Calculated properties

With PET-OMAD-S (machine-learned potential), we obtain for Tl$_4$As$_3$Bi [#38] a V/N of 32.6 Å^3/atom.
Calculations on Pt$_5$Au [#123] ((001) biaxial strain, ε = -2.4%) with HSE12 yield a V/N of 15.4 Å^3/atom.
With rVV10, we obtain for AuNO$_2$F$_6$ [#10] a V/N of 13.1 Å^3/atom.
Calculations on BaSrZn$_2$In$_2$ [#164] with SG4 yield a V/N of 28.0 Å^3/atom.
Calculations on RbCsAu$_4$P$_2$ [#119] with r2SCAN+D3(BJ)-ATM yield a V/N of 32.1 Å^3/atom.
Calculations on MgLa$_2$TiO$_6$ [#12] with MS1 yield a V/N of 12.3 Å^3/atom. In experiments on MgLa2TiO6 (P21/c), the volume is 12.10 Å³/atom (diffraction).
Calculations on Ti$_2$Pt$_2$GeSi [#115] ((001) biaxial strain, ε = +2.4%) with DFT (PBEsol) yield a V/N of 17.2 Å^3/atom.
Calculations on Hf3SSe4Te [P3m1] (-0.5% uniaxial strain along [11-20]) with r2SCAN+D3(BJ) yield a V/N of 25.5 Å^3/atom.